First-principles data

Mg10Si3O14(OH)4 in Pnn2 by optB86b-vdW -> elastic stiffness c33 272 GPa, elastic stiffness c44 87.1 GPa, elastic stiffness c66 86.5 GPa
BaV6O11 in P63/mmc by AM05 (remark: in the listed cell's axes, as a mean over any domains of the calculated P6_3mc structure) -> elastic stiffness c11 356 GPa, elastic stiffness c12 151 GPa, elastic stiffness c13 125 GPa, elastic stiffness c33 217 GPa, elastic stiffness c44 93.3 GPa, elastic stiffness c66 103 GPa
AuSe in C2/m by vdW-DF-cx -> calculated energy gap 0.00 eV [lab value: band gap = 0.7 eV (β, bulk)]
K3CdB5O10 in P21/c by vdW-DF3-opt2 -> mean atomic volume 13.4 Å3/atom [lab value: volume = 13.75 Å³/atom (296 K, diffraction)]
Be4Si2O7(OH)2 in Cmc21 by AM05, Reuss's bound, as under hydrostatic pressure -> B0 63 GPa [lab value: bulk modulus = 70 GPa (bertrandite, single crystal, isothermal, static compression)]
Sc5Pb3 in P63/mcm by MACE-MPA-0 (a learned potential that was trained on PBE), at its own relaxed structure and not DFT's -> formation enthalpy -0.47 eV per atom [lab value: formation enthalpy = -490.4 kJ/mol (high-temperature direct synthesis calorimetry)]
cubic CaF2 by PBE -> highest phonon frequency as q → 0 including the nonanalytic term 448 cm^-1, wavenumber of the LO mode at the zone centre 448 cm^-1 [lab value: zone-centre LO phonon = 474 cm⁻¹ (fluorite, 300 K)]
AlB2-type MgB2 by r2SCAN -> B0 154 GPa [lab value: bulk modulus = 155 GPa (hexagonal MgB2 (AlB2 type), powder, 300 K, synchrotron x-ray diffraction in diamond anvil cell)]
fct FePt by AM05 -> spin magnetic moment of Fe 2.87 Bohr magnetons, spin magnetic moment of Pt 0.00 Bohr magnetons [lab value: ordered moment = 2.8 μB (for Fe, by neutron diffraction, on a bulk sample)]
MgSiO3 ilmenite by BEEF-vdW -> B0 188 GPa [lab value: bulk modulus = 212 GPa (ilmenite structure, 298 K, adiabatic)]
AlH3 in R-3c by r2SCAN+rVV10 -> mean atomic volume 8.2 Å3/atom [lab value: AlH3 (Pnnm): volume = 9.52 Å³/atom (293 K, diffraction)]
K2Hg(CN)4 in Fd-3m by BLYP -> mean atomic volume 26.1 Å3/atom [lab value: volume = 23.61 Å³/atom (diffraction)]
BiTeI in P3m1, on the r2SCAN+rVV10 structure by r2SCAN+rVV10 with independent particles and G0W0's gap -> high-frequency dielectric constant 10.8 [lab value: electronic permittivity = 19 (in the basal plane)]
ZrSiS in P4/nmm by r2SCAN -> lattice constant a 3.549 Å, lattice parameter c 8.145 Å [lab value: a = 3.544, c = 8.055 Å (tetragonal layered, powder XRD)]
Ba2YInSe5 in Cmc21 by r2SCANh -> mean atomic volume 30.4 Å3/atom [lab value: volume = 29.37 Å³/atom (153 K, diffraction)]
spinel ZnGa2O4 in Fd-3m by LDA (remark: the highest polar mode's) -> TO phonon frequency at Γ 563 cm^-1
perovskite NdScO3 by B3LYP (remark: 4f levels left out) -> calculated direct gap Eg^dir 6.37 eV [lab value: NdScO3 (Pnma): band gap = 5.52 eV (film, ellipsometry)]
scheelite-type PbWO4 in I41/a by MS2 -> mean atomic volume 14.9 Å3/atom [lab value: volume = 15.28 Å³/atom (diffraction)]
body-centered tetragonal In by r2SCAN0 -> lattice constant a 3.270 Å, lattice parameter c 4.844 Å [lab value: a = 3.25, c = 4.95 Å (tetragonal, 298 K)]
jamesonite Pb4FeSb6S14 by r2SCAN0 -> B0 27 GPa
c-Hf3N4 by r2SCAN+D3 -> B0 232 GPa [lab value: bulk modulus = 227 GPa (cubic (c-Hf3N4))]
huebnerite MnWO4 by r2SCAN+D3 (remark: D3 may have made this false) -> spin magnetic moment of Mn 4.06 Bohr magnetons [lab value: ordered moment = 4.5 μB (wolframite, monoclinic P2/c, for Mn, 9 K, neutron diffraction)]
TlGaTe2 in I4/mcm by LDA -> lattice constant a 8.237 Å, lattice parameter c 6.685 Å [lab value: a = 8.429, c = 6.865 Å (diffraction)]
cubic elpasolite Cs2KMnF6 by r2SCANh -> formation enthalpy -3.07 eV per atom
BaCuSeF in P4/nmm by r2SCAN -> lattice parameter c 9.166 Å [lab value: a = 4.239, c = 9.122 Å]
B1 NaH by r2SCAN+rVV10 -> mean atomic volume 13.6 Å3/atom [lab value: volume = 14.53 Å³/atom (diffraction)]
zinc-blende GaSb in F-43m by B3LYP -> calculated energy gap 0.37 eV [lab value: band gap = 0.68 eV (300 K)]
YAH (YAlO3), on the r2SCAN structure by B3LYP -> calculated energy gap 5.83 eV
lorándite TlAsS2 by HSE06, corrected for spin-orbit coupling -> calculated energy gap 2.40 eV [lab value: band gap = 1.8 eV (lorandite)]
antiperovskite Fe4N by PBE+D3 -> mean atomic volume 10.6 Å3/atom [lab value: Fe4N (P-43m): volume = 10.89 Å³/atom (diffraction)]
HoNiSb in F-43m by r2SCANh (remark: 4f levels left out) -> calculated direct gap Eg^dir 1.67 eV
C14 ZrAl2 in P63/mmc by r2SCAN -> lattice constant a 5.278 Å, lattice parameter c 8.731 Å [lab value: a = 5.271, c = 8.758 Å (C14)]